Computed values

We ran DFT-LDA on Y2In2S (R-3m, #166) ((0001) in-plane biaxial strain of -1%) and found that its density of states within about 0.2 eV of the Fermi level is 0.631 states/eV per atom.
We ran HSE06 hybrid DFT on V5Ni (Cmmm) and found that its volume is 13 Å³ per atom.
When HfZr4Ag (P4/mmm, #123) is calculated with GGA-PBEsol, the volume is 21 Å³ per atom.
When Ti3W2 (R-3m) is calculated with r2SCAN meta-GGA, the formation energy is 0.0 eV per atom.
We ran GGA-PBEsol on SrCaAu2Zn (Imm2, #44) (uniaxial strain ε = +1% along [001]) and found that its density of states within about 0.2 eV of the Fermi level is 0.457 states/eV per atom, its energy relative to the unstrained cell is 0.480 meV/atom and its uniaxial stress, positive in tension is 0.619 GPa.
When Ta2NbRu6Pt3 (C2/m, #12) (P = 6 GPa) is calculated with HSEsol, the density of states within about 0.4 eV of the Fermi level is 0.454 states/eV per atom.
We ran DFT-LDA on chalcopyrite BeGeN2 and found that its calculated smallest direct gap is 3.130 eV. In the lab, BeGeN2 (Pmc21) shows a band gap of 4.9 eV (powder, diffuse reflectance).
When iron diboride (Pnma, #62) is calculated with PET-OMAD-S (machine-learned potential), the mean lattice thermal conductivity at 300 K is 45.37 W/(m K) and the mean lattice thermal conductivity at 300 K with a single isotope of each element is 47.04 W/(m K).
We ran HSE06 hybrid DFT on Zr2SiSb3 (P-4m2) (remark: doubtful: it includes the strain energy of another functional's geometry) and found that its formation energy is -0.7 eV per atom.
When VMnIrPt (Pmmm) is calculated with GGA-PBEsol (remark: doubtful), the volume is 13 Å³ per atom.
We ran PET-MAD-S 1.6+D3(BJ) (machine-learned potential) on AgMg2AlTe4 (I-42m, #121) (P = 1.5 GPa) and found that its volume is 30 Å³ per atom.
We ran r2SCAN meta-GGA on Ca2BrCl7 (P1) and found that its mean distance from Br to its nearest neighbour is 2.526 Å.